First-principles data

B2 YIr; r2SCAN; a-axis lattice constant: 3.418 Å [experimental value: a = 3.4 Å (diffraction)]
GdPt (Pnma); vdW-DF3-opt2; a-axis lattice constant: 7.109 Å; b-axis length: 4.493 Å; cell parameter along the c axis: 5.600 Å [experimental value: a = 7.088, b = 4.499, c = 5.591 Å (polycrystal, diffraction, on the paper's own axes)]
Ba4Au3Ge20 (Pm-3n); BLYP; a-axis lattice constant: 11.246 Å [experimental value: a = 10.797 Å (clathrate type I, 298 K)]
Cs2ZnSn3Se8 (P2_12_12_1); HSE06 (remark: it relaxed far from the starting structure); a-axis lattice constant: 7.872 Å; b-axis length: 13.819 Å; cell parameter along the c axis: 18.682 Å [experimental value: a = 7.815, b = 12.653, c = 18.375 Å (293 K, diffraction, on the paper's own axes)]
Sr2ZnSn2OS6 (P-42_1m); r²SCAN0; a-axis lattice constant: 9.676 Å; cell parameter along the c axis: 6.353 Å [experimental value: a = 9.664, c = 6.33 Å (tetragonal)]
LaPt (Cmcm); RPBE; a-axis lattice constant: 4.030 Å; b-axis length: 11.283 Å; cell parameter along the c axis: 4.622 Å [experimental value: a = 3.974, b = 11.037, c = 4.558 Å (on the paper's own axes)]
Cs3Bi2I6Cl3 (P-3m1); optB88-vdW; a-axis lattice constant: 8.264 Å; cell parameter along the c axis: 9.997 Å [experimental value: a = 8.244, c = 10.034 Å (trigonal layered <111> halide perovskite, 300 K, synchrotron powder XRD refinement)]
lacunar spinel GaNb4S8; optB86b-vdW; a-axis lattice constant: 9.987 Å [experimental value: a = 9.985 Å (293 K, diffraction)]
tetragonal dimanganese antimonide; vdW-DF2; a-axis lattice constant: 4.059 Å; cell parameter along the c axis: 6.724 Å [experimental value: a = 4.1 Å]
CsCl-type TiCo; B3LYP; a-axis lattice constant: 3.030 Å [experimental value: a = 2.991 Å]
forsterite (Mg2SiO4) (Pnma); LAK; a-axis lattice constant: 10.183 Å; b-axis length: 5.974 Å; cell parameter along the c axis: 4.750 Å [experimental value: a = 10.187, b = 5.977, c = 4.75 Å (298 K, diffraction, on the paper's own axes)]
LiCu3TiS4 (P-43m); RPBE; a-axis lattice constant: 5.595 Å [experimental value: a = 5.506 Å (single crystal, 293 K, single-crystal X-ray diffraction)]
half-Heusler lithium zinc nitride; HSE06; a-axis lattice constant: 4.867 Å [experimental value: a = 4.877 Å (C1_b, ordered)]
InBr3 (C2/m); revPBE+D3; a-axis lattice constant: 6.733 Å; b-axis length: 11.662 Å; cell parameter along the c axis: 6.659 Å; β angle: 109.29 deg [experimental value: a = 6.646, b = 11.641, c = 6.633 Å (diffraction, on the paper's own axes)]
TaCl3 (C2/m); HSE06; a-axis lattice constant: 6.239 Å; b-axis length: 9.854 Å; cell parameter along the c axis: 7.124 Å; β angle: 98.61 deg
trirutile zinc tantalate; B3LYP; a-axis lattice constant: 4.783 Å; cell parameter along the c axis: 9.266 Å
hexagonal InGaO3 (P6_3/mmc); PBEsol; a-axis lattice constant: 3.328 Å; cell parameter along the c axis: 12.059 Å [experimental value: a = 3.31, c = 12.039 Å (diffraction)]
seligmannite (PbCuAsS3); OFR2; a-axis lattice constant: 7.578 Å; b-axis length: 8.040 Å; cell parameter along the c axis: 8.782 Å [experimental value: a = 7.634, b = 8.076, c = 8.737 Å (diffraction, on the paper's own axes)]
LBO (LiB3O5) (Pna21); AM05; a-axis lattice constant: 8.462 Å; b-axis length: 7.377 Å; cell parameter along the c axis: 5.233 Å [experimental value: a = 8.439, b = 7.372, c = 5.195 Å (123 K, diffraction, on the paper's own axes)]
tungsten tetraboride (P6_3/mmc); SCAN; a-axis lattice constant: 2.939 Å; cell parameter along the c axis: 10.926 Å
sodium (Im-3m); HSE06; a-axis lattice constant: 4.224 Å [experimental value: a = 4.23 Å (bcc, near the 23 K martensitic transition)]
diamond-cubic Ge (Fd-3m); PBE; a-axis lattice constant: 5.764 Å [experimental value: a = 5.66 Å (298 K)]
Lu2O3 (Ia-3); rev-vdW-DF2; a-axis lattice constant: 10.361 Å [experimental value: a = 10.391 Å (X-ray powder diffraction)]
Ba2Cu3O4Cl2 (I4/mmm); revPBE+D3; a-axis lattice constant: 5.556 Å; cell parameter along the c axis: 13.585 Å [experimental value: a = 5.517, c = 13.808 Å (diffraction)]
demicheleite-(Br) (bismuth sulfide bromide); PBEsol; a-axis lattice constant: 8.120 Å; b-axis length: 4.024 Å; cell parameter along the c axis: 9.842 Å [experimental value: a = 8.155, b = 4.064, c = 9.86 Å (powder X-ray diffraction, on the paper's own axes)]
double perovskite Ca2InNbO6; r²SCANh; a-axis lattice constant: 5.501 Å; b-axis length: 5.705 Å; cell parameter along the c axis: 9.637 Å; β angle: 124.96 deg
thortveitite-type manganous pyrophosphate; HSE06+D3 (remark: D3 may have made this false); a-axis lattice constant: 6.591 Å; b-axis length: 8.516 Å; cell parameter along the c axis: 4.529 Å; β angle: 102.57 deg [experimental value: a = 6.62, b = 8.578, c = 4.538 Å (powder, 296 K, X-ray diffraction, on the paper's own axes)]
Mg3Al2Si3O12 (Ia-3d); BLYP; a-axis lattice constant: 11.644 Å [experimental value: a = 11.459 Å (298 K, X-ray powder diffraction at 25 °C)]
cerium mononitride (Fm-3m); r²SCAN+D3; a-axis lattice constant: 5.057 Å [experimental value: a = 5.01 Å (NaCl type)]
pyrochlore silver antimonate; HSE06; a-axis lattice constant: 10.295 Å [experimental value: a = 10.25 Å]
LaCu2 (P6/mmm); revTPSS; a-axis lattice constant: 4.276 Å; cell parameter along the c axis: 3.784 Å [experimental value: a = 4.346, c = 3.807 Å (AlB2 type, X-ray powder diffraction)]
manganese phosphorus triselenide (R-3); PBEsol; a-axis lattice constant: 6.270 Å; cell parameter along the c axis: 20.085 Å [experimental value: a = 6.38 Å]